Calculated properties

| formula | symmetry | experiment | theory | result |
|---|---|---|---|---|
| ilmenite-type AgSbO3 | - | - | r2SCAN+rVV10 | density ρ 6.78 g/cc; decomposition energy ΔEd (compound minus competing phases) 21 meV/atom; crystal binding energy relative to isolated atoms 4.08 eV atom⁻¹ |
| cubic perovskite BaNbO3 | Pm-3m | - | r2SCAN | magnetic moment 0.0 μ_B/atom |
| BN | F-43m | bulk modulus = 377 GPa (synchrotron powder diffraction in a diamond anvil cell to 66 GPa) | r2SCAN | incompressibility 392 GPa |
| GaLi5O4 | P-4m2 | GaLi5O4 (Pbca): volume = 9.60 Å³/atom (diffraction) | r2SCAN | volume per atom 10 Å³ per atom |
| CuMgAs | P4mm | - | r2SCAN | ΔEf -0.3 eV atom⁻¹ |
| RbF3 | R-3m | - | r2SCAN | volume per atom 24 Å³ per atom |
| TiLi2O3 | Cmc2_1 | - | HSE06 | calculated band-gap energy 5.9 eV |
| β-UNiO4 | - | - | r2SCAN+U | largest site-resolved magnetic moment 1.69 μ_B; magnetisation μ0M 0.00 T; magnetic energy difference ΔE = E_other − EFM (lowest-energy other order) -1 meV per magnetic atom |